* Sr₂Lu₂Cu₂Se₃S₃ [Cm], +1.5% uniaxial strain along [010]: r2SCAN lattice parameter along the a axis 13.20 Å, b-axis lattice constant 4.021 Å, unit cell dimension c 10.23 Å, ρ 6.032 g cm⁻³, avg. NN distance rNN 2.537 Å, smallest first-neighbour distance of lutetium 2.680 Å
* NbRuRhGa [F-43m]: PET-OMat-S (machine-learned potential) heat of formation -0.44 eV per atom
* CaMgPt2Al [I-4m2]: PBEsol near-Fermi-level density of states (DOS, window half-width ≈ 0.2 eV) 0.404 states/eV per atom
* Ti2CoGe [F-43m]: r2SCAN calculated band gap 0.16 eV
* KNa₂AsO₄ [I-42m]: PET-OMAD-S (machine-learned potential) lowest Γ-point phonon frequency excluding acoustic modes (imaginary reported as negative) 105.9 cm⁻¹
* Cs₂PbH₄ [I4/mmm]: revTPSS mh* (harmonic average over directions) 0.062 m₀
* RuRh [P-6m2]: LDA+SOC near-Fermi-level density of states (DOS, window half-width ≈ 0.2 eV) 1.042 states/eV per atom, Fermi-surface average of vF 4.746 10⁵ m/s
* CaZn₄ [I4/mmm], on the lattice of CaAl4: r2SCAN near-Fermi-level density of states (DOS, window half-width ≈ 0.2 eV) 0.507 states/eV per atom, direction-averaged ωp 6.837 eV, ωp (basal plane) 7.045 eV, c-axis unscreened plasma energy 6.399 eV, directionally averaged resistivity–mean free path product 9.713 10⁻¹⁶ Ω m², basal-plane ρλ 8.861 10⁻¹⁶ Ω m²
* Zn₂Ge₂Bi₃As [C2], on the lattice of Zn2Sn2Bi3As: LAK near-Fermi-level density of states (DOS, window half-width ≈ 0.2 eV) 0.056 states/eV per atom
* KBr₂ [R-3m]: r2SCAN lowest Γ-point phonon frequency excluding acoustic modes (imaginary reported as negative) 27.11 cm⁻¹, direction-averaged optical dielectric constant 3.110, orientationally averaged refractive index in the long-wavelength limit 1.764, birefringence Δn (ne − no) 0.888
* wurtzite indium monoantimonide: PET-OMat-S (machine-learned potential) volume 36.5 Å3/atom; vs observed: InSb (F-43m): volume = 33.98 Å³/atom (diffraction)
* Y₃Co₂Zn [P4/mmm]: PBEsol transverse wave speed cT in a polycrystalline solid 2.479 km/s, ΘD (elastic) 307.6 K
* ordered Sn₀.₁₂₅Si₀.₈₇₅ [P3m1], -2.4% uniaxial strain along [1-100], other dimensions held: r2SCAN calculated band gap 0.00 eV
* ordered NaBr₀.₂₅Cl₀.₇₅ [Pm-3m]: PBEsol heat of formation -1.80 eV per atom
* indium(II) telluride (InTe) [R3m], -4.5% biaxial strain in the (0001) plane: rev-vdW-DF2 calculated band gap 0.54 eV; vs observed: unstrained InTe (I4/mcm): band gap = 0.22 eV (polycrystal, optical absorption)
* gallium(III) arsenate (GaAsO₄) [C222₁], on the lattice of GaPO4: HSE06 calculated minimum vertical band gap 5.509 eV